Simulation summary

compound & space group & system & functional & remark & result & experimental value \\
\hline
tetragonal WMoAl$_2$ & P4mm & (110) face, thickness t = 6.8 Å & PBEsol & - & density of states within about 0.2 eV of the Fermi level 0.727 states/eV per atom & - \\
orthorhombic Ba$_2$SrSnTe$_4$ & Amm2 & - & r²SCAN & - & calculated band gap 1.23 eV & - \\
Pd3Bi2S2 & I213 & neutral Bi interstitial, 28-atom cell & PBEsol & - & density of states within about 0.4 eV of the Fermi level 0.372 states/eV per atom & - \\
rhombohedral TaNiSi & R$\bar{3}$m & Ge at the Si position, 1 of 8 replaced & r²SCAN & - & lattice constant a 3.880 Å; lattice constant c 20.89 Å; mean distance from the doped site to its 4 nearest neighbours 2.375 Å; change in volume per atom 0.751 % & - \\
trigonal VInSbF$_6$ & P3 & - & PBEsol+DMFT & - & largest lasting moment of a d shell in the paramagnet 2.971 μB; largest instantaneous moment of a d shell 3.005 μB & - \\
cubic RhAsS & P2$_1$3 & - & PBEsol & - & median energy of the optical transitions 3.154 eV & - \\
orthorhombic EuSe$_2$ & Immm & - & PBEsol & - & magnetic moment 2.00 μB/atom & EuSe2 (tetragonal, I4/mcm): saturation moment per atom = 2.333 μB (single crystal, in a saturating field, 2 K, isothermal magnetisation) \\
tetragonal Fe$_2$Ni$_3$Cu & P4/mmm & (110) face, thickness t = 3.5 Å & HSE06 & - & calculated band gap 0.00 eV & - \\
tetragonal LaNiRuGe$_2$ & I$\bar{4}$m2 & (100) face, thickness t = 12.2 Å & SOGGA & doubtful: it includes the strain energy of another functional's geometry & surface energy 1.67 J/m2 & - \\
Cs2I3BrF2 & I4mm & - & r2SCAN+rVV10 & - & volume 36.2 Å³/atom & - \\
tetragonal MgY$_5$Sc$_4$ & P4/mmm & (110) face, thickness t = 4.9 Å & MACE-MPA-0 (machine-learned potential) & - & surface energy 0.84 J/m2 & - \\
tetragonal Ga$_2$S$_2$Te & I4$_1$md & W at the Ga position, 1 of 16 replaced & r2SCAN+D3(BJ) & doubtful: a missing or small moment may come from starting with too little spin, or none & net spin moment of the cell 1 μB; largest spin moment on one atom 0.543 μB & - \\